[DFT (PBE)] Zr2GeSiO8 (Pmmm): formation energy from the elements = -2.50 eV/atom
[DFT (PBE)] hexagonal Nb4C3Si (P63/mmc) (remark: doubtful: it includes the strain energy of another functional's geometry): formation energy from the elements = -0.63 eV/atom
[SevenNet-l3i5 (machine-learned potential)] MgO (R-3m): formation energy from the elements = -2.65 eV/atom; vs lab value: MgO (Fm-3m): formation enthalpy -601.7 kJ/mol (298 K, Kubaschewski thermochemical tables)
[PBE+D3(BJ)] trigonal NbSSe (P3m1): formation energy from the elements = -1.00 eV/atom
[PBE+D3(BJ)] trigonal WSSe (P-3m1): formation energy from the elements = -0.75 eV/atom
[TPSS] monoclinic ordered InP0.5As0.5 (Pm), Pm site ordering, fraction of unlike pairs = 44% (remark: doubtful: it includes the strain energy of another functional's geometry): formation energy from the elements = -0.19 eV/atom
[SevenNet-l3i5 (machine-learned potential)] hexagonal Zn2PCl (P-6m2): formation energy from the elements = -0.23 eV/atom
[PET-MAD-S 1.6 (machine-learned potential)] orthorhombic AlB3N4 (Pmm2) (remark: doubtful: it includes the strain energy of another functional's geometry): formation energy from the elements = -0.98 eV/atom
[r2SCAN meta-GGA] SnGeO4 (P-421m) (remark: doubtful: it includes the strain energy of another functional's geometry): formation energy from the elements = -1.83 eV/atom
[PET-OMAD-S (machine-learned potential)] trigonal InBiSe (P3m1): formation energy from the elements = -0.16 eV/atom
[DFT (PBEsol)] orthorhombic PbGeSi (Imma): formation energy from the elements = 0.28 eV/atom
[vdW-DF2] orthorhombic Ti4WN5 (Immm): formation energy from the elements = -1.57 eV/atom
[rSCAN] tetragonal MgLa2O4 (I4/mmm) (remark: doubtful: it includes the strain energy of another functional's geometry): formation energy from the elements = -3.52 eV/atom
[MACE-MPA-0+D3(BJ) (machine-learned potential)] YAlO3 (R-3c): formation energy from the elements = -3.55 eV/atom; vs lab value: YAlO3 (perovskite, Pnma): formation enthalpy -1813.4 kJ/mol (298 K)
[DFT (PBE)] trigonal FeCo2Ni (P3m1): formation energy from the elements = 0.02 eV/atom
[PET-OMat-S (machine-learned potential)] tetragonal ThAs2 (P4/nmm): formation energy from the elements = -1.04 eV/atom
[revPBE] RbLiTaNbO6 (R3m): formation energy from the elements = -2.34 eV/atom
[DFT (PBEsol)] trigonal Ba2SbNbTe6 (P-3m1): formation energy from the elements = -0.69 eV/atom
[MACE-MPA-0 (machine-learned potential)] cubic ReO3, Pm-3m starting model: formation energy from the elements = -1.81 eV/atom; vs lab value: formation enthalpy -605 kJ/mol (298 K)
[DFT (PBE)] rhombohedral AsAlO3 (R3m): formation energy from the elements = -1.96 eV/atom
[DFT (PBEsol)] orthorhombic LiCuS2 (Pnnm): formation energy from the elements = -0.57 eV/atom
[r²SCAN+rVV10] orthorhombic ordered Ca0.5Sr0.5TiO3 (Pmm2) (remark: doubtful: it includes the strain energy of another functional's geometry): formation energy from the elements = -3.48 eV/atom
[SevenNet-0 (machine-learned potential)] cubic MnFeCr4S8 (F-43m) (remark: not the ground state): formation energy from the elements = -0.65 eV/atom
[r2SCAN meta-GGA] tetragonal Ag2PdBr4 (P4/mmm): formation energy from the elements = -0.45 eV/atom
[r2SCAN meta-GGA] monoclinic ordered Sn0.5Ge0.5O (Cm) (remark: doubtful: it includes the strain energy of another functional's geometry): formation energy from the elements = -1.16 eV/atom
[PW91] InSbSTe2, 2D form (remark: doubtful: it includes the strain energy of another functional's geometry): formation energy from the elements = -0.19 eV/atom
[DFT (PBE)] YScFe2O6 (P-3m1): formation energy from the elements = -2.33 eV/atom
[DFT (PBE)] rhombohedral Mg4Zn3O7 (R-3m), R-3m site ordering, fraction of unlike pairs = 43%: formation energy from the elements = -2.12 eV/atom
[SevenNet-l3i5 (machine-learned potential)] Pb4SSe3 (P4/mmm): formation energy from the elements = -0.56 eV/atom
[r2SCAN meta-GGA] cubic KBiHf2O6 (Fm-3m): formation energy from the elements = -2.82 eV/atom
[PBE+U] orthorhombic CsTi3VO9 (Pmn21): formation energy from the elements = -3.06 eV/atom
[DFT (PBE)] trigonal K2NaNb3Se9 (P3m1): formation energy from the elements = -0.75 eV/atom